At the HSE06@PBE level, yttrium niobate (space group P21) shows a theoretical width of the largest electronic gap close to EF of 4.501 eV and a theoretical occupied-unoccupied gap of 4.501 eV. When YNbO4 (C2/c) is measured, the optical gap is 4.3 eV (luminescence excitation spectrum).
At the r2SCANh level, orthorhombic barium titanate shows a theoretical width of the largest electronic gap close to EF of 3.322 eV and a theoretical occupied-unoccupied gap of 3.322 eV. When BaTiO3 (tetragonal, P4mm) is measured, the band gap is 3.2 eV (approximate).
At the HSE06@PBE level, 3C-SiC (space group F-43m) shows a theoretical width of the largest electronic gap close to EF of 2.260 eV and a theoretical occupied-unoccupied gap of 2.260 eV. In the lab, it shows a band gap of 2.2 eV (3C, 298 K).
At the DFT (PBE) level, a substitutional arsenic impurity at the carbon site (next to 1 Si) in HfSiC2 (space group P3m1) (1 in 16) shows a theoretical width of the largest electronic gap close to EF of 0.486 eV and a theoretical occupied-unoccupied gap of 0.000 eV.
According to DFT (PBEsol), Na2CuF4 (space group P21/c) has a theoretical width of the largest electronic gap close to EF of 2.578 eV and a theoretical occupied-unoccupied gap of 0.890 eV.
At the DFT (PBE) level, SnSiO4 (space group C2221) shows a theoretical width of the largest electronic gap close to EF of 2.937 eV and a theoretical occupied-unoccupied gap of 2.937 eV.
At the r2SCAN meta-GGA level, Y2H6P3F3 (space group P321) shows a theoretical width of the largest electronic gap close to EF of 3.528 eV and a theoretical occupied-unoccupied gap of 3.528 eV.
According to RPBE, neutral copper at an interstitial site in germanium monosulfide (space group R3m) (32-atom cell) (remark: doubtful: the k-points may have missed a band edge, or a crossing of bands) has a theoretical width of the largest electronic gap close to EF of 0.413 eV. As measured, undoped GeS (orthorhombic layered, Pnma) has a band gap of 1.69 eV (80 K, optical absorption).
At the HSE06 hybrid DFT level, a neutral oxygen-site vacancy (site 6 of 8) in Be2Al3GaO8 (space group Pm) (42-atom cell) shows a theoretical width of the largest electronic gap close to EF of 4.495 eV and a theoretical occupied-unoccupied gap of 4.495 eV.
At the r2SCAN meta-GGA level, a substitutional vanadium impurity at the tungsten site in WMoO6 (space group P4mm) (1 in 4) (remark: doubtful: the cell's symmetry or starting geometry may have kept it from a lower structure) shows a theoretical width of the largest electronic gap close to EF of 0.513 eV and a theoretical occupied-unoccupied gap of 0.000 eV.
At the HSE06@PBE level, Ge2SSe (space group Pmn21) shows a theoretical width of the largest electronic gap close to EF of 1.324 eV and a theoretical occupied-unoccupied gap of 1.324 eV. When Ge2SSe (alloy, Pnma) is measured, the band gap is 1.28 eV (optical absorption).
At the DFT-LDA level, GeSi2O6 (space group C2) shows a theoretical width of the largest electronic gap close to EF of 4.425 eV and a theoretical occupied-unoccupied gap of 4.425 eV.
At the HSE06 hybrid DFT level, a neutral oxygen-site vacancy (site 7 of 8) in Hf3ZrO8 (space group P1) (24-atom cell) shows a theoretical width of the largest electronic gap close to EF of 3.325 eV and a theoretical occupied-unoccupied gap of 1.965 eV.
At the HSE06@PBE level, Mo substituting for Al (site 2 of 2) in Al2InGaO6 (space group R3) (1 in 8) shows a theoretical width of the largest electronic gap close to EF of 2.807 eV, a theoretical occupied-unoccupied gap of 1.673 eV, a total magnetization of the cell of 3 Bohr magnetons and a highest spin magnetic moment among all atomic sites of 2.347 Bohr magnetons.
According to AM05, a substitutional germanium impurity at the arsenic site (next to 1 Al and 3 Ga) in Ga2AlAs3 (space group Cm) (under -1% of biaxial strain in the (001) plane, 1 in 15) has a theoretical width of the largest electronic gap close to EF of 0.844 eV and a theoretical occupied-unoccupied gap of 0.000 eV.
At the DFT (PBEsol) level, TiO2 (space group I4/m) shows a theoretical width of the largest electronic gap close to EF of 1.601 eV and a theoretical occupied-unoccupied gap of 1.601 eV. Experimentally, TiO2 (anatase, I41/amd) has a band gap of 3.3 eV (powder, UV-vis diffuse reflectance).
At the optB88-vdW level, a neutral strontium-site vacancy (site 2 of 2) in Sr3P4 (space group P1) (28-atom cell) shows a theoretical width of the largest electronic gap close to EF of 0.905 eV and a theoretical occupied-unoccupied gap of 0.000 eV.
According to HSE06@PBE, a substitutional aluminum impurity at the sodium site in NaCl-type sodium hydride (1 in 16) has a theoretical width of the largest electronic gap close to EF of 2.179 eV and a theoretical occupied-unoccupied gap of 2.179 eV.
According to HSE06 hybrid DFT, a neutral cesium-site vacancy in CsCu2Br3 (space group Cmcm) (24-atom cell) has a theoretical width of the largest electronic gap close to EF of 3.067 eV, a theoretical occupied-unoccupied gap of 0.198 eV, a total magnetization of the cell of 1 Bohr magnetons and a highest spin magnetic moment among all atomic sites of 0.117 Bohr magnetons. When undoped CsCu2Br3 (Cmcm) is measured, the optical gap is 3.89 eV (powder, photoluminescence excitation peak at room temperature).
According to DFT (PBE), InAlN2 (space group P3m1) has a theoretical width of the largest electronic gap close to EF of 0.998 eV and a theoretical occupied-unoccupied gap of 0.998 eV. In the lab, Al0.5In0.5N (alloy, wurtzite, P63mc) shows an optical gap of 2.56 eV (film, sputtered on sapphire, degenerate n-type 10^20-10^21 cm-3, Burstein-Moss shifted).
According to AM05, P substituting for As in Li2NbAsO6 (space group R3) (1 in 4) has a theoretical width of the largest electronic gap close to EF of 2.728 eV and a theoretical occupied-unoccupied gap of 2.728 eV.
According to r2SCAN meta-GGA, a neutral silicon-site vacancy (site 1 of 2) in GeSi3O8 (space group Cmmm) (24-atom cell) has a theoretical width of the largest electronic gap close to EF of 3.824 eV and a theoretical occupied-unoccupied gap of 0.000 eV.
At the HSE06 hybrid DFT level, T2-MgAl2C2 (space group P-3m1) shows a theoretical width of the largest electronic gap close to EF of 2.516 eV and a theoretical occupied-unoccupied gap of 2.516 eV.
According to DFT-LDA, a neutral boron-site vacancy in calcite-type gallium borate (40-atom cell) has a theoretical width of the largest electronic gap close to EF of 3.120 eV and a theoretical occupied-unoccupied gap of 0.198 eV.